With LDA, we obtain for Fe₃Li in Pm3̄m, cubic a formation energy of 0.2 eV/atom. Calculations on HoNi₉Si₄ in I4/mcm, tetragonal with PBE yield a formation energy of -0.6 eV/atom. With MACE-MPA-0 (machine-learned potential), we obtain for KRbCu2O3 in R-3m a formation energy of -0.9 eV/atom. Calculations on HfW₂TiSi₄ in Pm, monoclinic with r2SCAN (remark: doubtful: it includes the strain energy of another functional's geometry) yield a formation energy of -0.4 eV/atom. Calculations on ZrGe3O8 in C222 with WC (remark: doubtful: it includes the strain energy of another functional's geometry) yield a formation energy of -2.0 eV/atom. Calculations on CdHgSTe in P3m1, trigonal with PBE yield a formation energy of -0.3 eV/atom. Calculations on HfZrSi₂O₈ in C222, orthorhombic with PBEsol yield a formation energy of -3.0 eV/atom. Calculations on PtSi in P6₃mc, hexagonal with PBEsol yield a formation energy of -0.4 eV/atom. When PtSi (Pnma) is measured, the formation enthalpy is -120 kJ/mol (298.15 K). With MACE-MPA-0+D3(BJ) (machine-learned potential), we obtain for Sc7AlN8 in Fmm2 a formation energy of -1.9 eV/atom. Calculations on PtNi₃Si₄ in Pm, monoclinic with PBEsol yield a formation energy of -0.6 eV/atom. Calculations on Ni₆SiSe₂ in I4mm, tetragonal with PBE (remark: doubtful: it includes the strain energy of another functional's geometry) yield a formation energy of -0.3 eV/atom. Calculations on Y₂Sc₃N₅ in Immm, orthorhombic with PBEsol yield a formation energy of -2.0 eV/atom.